r²SCAN predicts that a substitutional C impurity at the O site in La6Sn2NO (Fm-3m) (1 in 4) has a ΔE_sub of 5.48 eV.
r²SCAN gives Mn2Al5Ga (Pnnm) (remark: doubtful: it includes the strain energy of another functional's geometry) a ΔE_mix vs. P42/mnm MnGa3 and P42/mnm MnAl3 of -9.616 meV atom⁻¹.
r²SCAN gives Ca2PtSi (P21/m) a heat of formation of -0.86 eV atom⁻¹.
BEEF-vdW gives GdNbO4 (P2/c) a highest spin magnetic moment among all atomic sites of 6.759 Bohr magnetons.
HSEsol predicts that ZrTiSi2O8 (I-4m2) has a median photon energy of the optical transitions of 9.732 eV.
HSE06 predicts that LaAuAl3Ga3 (P4mm) has a calculated electronic band gap of 0.00 eV.
PET-OMAD-S+D3(BJ) (machine-learned potential) gives In2AlGa5Te4S4 (Cm) a cell volume per atom of 24.7 Å³ per atom.
MS-B86bl predicts that BaIrRhB2 (I-4m2) (remark: doubtful: it includes the strain energy of another functional's geometry) has a heat of formation of -0.47 eV atom⁻¹.
MACE-MPA-0 (machine-learned potential) predicts that RhPdAgIn (F-43m) has a Hill-averaged shear modulus G_H of 34.40 GPa, an aggregate Young's modulus Y (VRH) of 94.85 GPa, a C11 of 142.3 GPa, a C12 of 124.2 GPa, a C44 of 76.53 GPa and a polycrystalline Poisson's ratio ν (Hill average) of 0.379.
HSE06 predicts that the (100) surface of Nb2WMo4 (Fmm2) (6.3 Å film) has a work function Φ of 3.67 eV.
HSEsol gives a Sc4AsTe3(100) slab (I4/mmm) (14.2 Å film) an electronic DOS in a window of about ±0.2 eV centered on the Fermi energy of 0.481 states/eV per atom.
PBEsol+U gives a substitutional Co impurity at the Fe site in CaFeGaO4 (Cmcm) (1 in 6) a net spin magnetization integrated over the cell of 1 Bohr magnetons and a highest spin magnetic moment among all atomic sites of 4.131 Bohr magnetons.
revTPSS predicts that a neutral Se-on-Te antisite defect (site 1 of 3) in Pb4SeTe3 (Pm) (32-atom cell, from the pure elements) (remark: doubtful: it includes the strain energy of another functional's geometry) has a defect formation enthalpy ΔH_f of -0.17 eV.
LDA predicts that Ti3Mo3Ru7 (R3m) has an electronic DOS in a window of about ±0.4 eV centered on the Fermi energy of 1.240 states/eV per atom.
SCAN predicts that Cd2HgS3 (P3m1) (remark: doubtful: it includes the strain energy of another functional's geometry) has a heat of formation of -0.57 eV atom⁻¹.
SevenNet-0 (machine-learned potential) predicts that ZrTaPtGe2 (Cm) has a Hill-averaged shear modulus G_H of 20.26 GPa, an aggregate Young's modulus Y (VRH) of 57.78 GPa, a highest phonon frequency at q = 0 for the cell used in the calculation of 253.5 cm^-1, a polycrystalline Poisson's ratio ν (Hill average) of 0.426, an aggregate compressional wave velocity V_P of 3.713 km s⁻¹ and a v_t (polycrystal) of 1.335 km s⁻¹.
LDA predicts that a (001)-oriented slab of Pd2Te (about 12 Å thick, with Ni for the outermost Pd) has an electronic DOS in a window of about ±0.2 eV centered on the Fermi energy of 0.701 states/eV per atom.
HISS predicts that CsRb2IrO4 (I-4m2) has a calculated highest occupied to lowest unoccupied eigenvalue gap of 2.379 eV and a highest spin magnetic moment among all atomic sites of 0.840 Bohr magnetons.
SG4 gives In substituting for Ga (site 1 of 4) in Ga4PSb3 (R3m) (1 in 16) (remark: doubtful: it includes the strain energy of another functional's geometry) a ΔE_sub of 0.50 eV.
vdW-DF2 predicts that a neutral vacant Ga site (site 4 of 4) in Ga2Al2N3As (Cm) (32-atom cell) has an electronic DOS in a window of about ±0.4 eV centered on the Fermi energy of 0.084 states/eV per atom.
r²SCAN gives Nb substituting for W in W3Ru (Pm-3n) (1 in 24) an electronic DOS in a window of about ±0.4 eV centered on the Fermi energy of 0.905 states/eV per atom.
r²SCAN predicts that a substitutional vanadium impurity at the In site in D019 Ni3In (25% V) (remark: doubtful: the average over energy may be far from the value at the Fermi level itself, and can even change the other way) has an electronic DOS in a window of about ±0.4 eV centered on the Fermi energy of 0.995 states/eV per atom.
evGW0@r2SCAN gives a substitutional Pb impurity at the Sn site in SrSnO3 (R-3c) (1 in 8) a calculated largest energy gap near the Fermi level of 3.320 eV and a calculated highest occupied to lowest unoccupied eigenvalue gap of 3.320 eV. In the lab, undoped SrSnO3 (Pnma) shows an optical gap of 4.1 eV (roughly, an indirect gap, at an unstated temperature).
PBEsol gives a neutral Sb-on-In antisite defect (site 7 of 8) in In8P7Sb (R3m) (48-atom cell, from the pure elements) a defect formation enthalpy ΔH_f of 1.36 eV.
vdW-DF2 predicts that a ZrCoGe(100) slab (P4/nmm) (13.3 Å film) has an electronic DOS in a window of about ±0.2 eV centered on the Fermi energy of 0.826 states/eV per atom.
r²SCAN gives a substitutional S impurity at the Se site (next to 1 In and 2 Sb) in Ba2InSbSe5 (P21) (1 in 20) (remark: doubtful: the cells may differ in a second way, such as a distortion that only some of them made, so their differences needn't come from the stated change) a lattice parameter along the a axis of 4.388 angstrom, a unit-cell parameter b of 13.18 angstrom, a unit cell dimension c of 9.842 angstrom, a ⟨d⟩ from the doped site to its 3 NNs of 2.816 angstrom and an atomic volume change ΔΩ/Ω_0 of 0.668 %.
MS0 predicts that a neutral vacant Ni site in HfTiNi4 (F-43m) (24-atom cell) has an electronic DOS in a window of about ±0.4 eV centered on the Fermi energy of 0.933 states/eV per atom.
r²SCAN gives V5Te4 (I4/m) (remark: doubtful) a total magnetic moment per atom of 0.96 μB/atom.
HSE06 gives an InMnVF6(11-20) slab (P312) (8.2 Å film) an E_vac − E_CBM of 3.33 eV.
LDA gives the (11-20) surface of U2SbN2 (P-3m1) (5.7 Å film) an electronic DOS in a window of about ±0.2 eV centered on the Fermi energy of 2.203 states/eV per atom, a DOS spin polarization near E_F of 86.34 % and a highest spin magnetic moment among all atomic sites of 1.073 Bohr magnetons.
HSE06 predicts that a neutral N vacancy (site 1 of 5) in AlN (R3m) (70-atom cell) has an average displacement of first-nearest-neighbor atoms away from the defect site of -0.006 angstrom and a largest atomic shift in the host crystal of 0.091 angstrom.
HSEsol gives a neutral Mg-on-Ge antisite defect in YbMgGe (Pnma) (24-atom cell) an electronic DOS in a window of about ±0.4 eV centered on the Fermi energy of 0.262 states/eV per atom.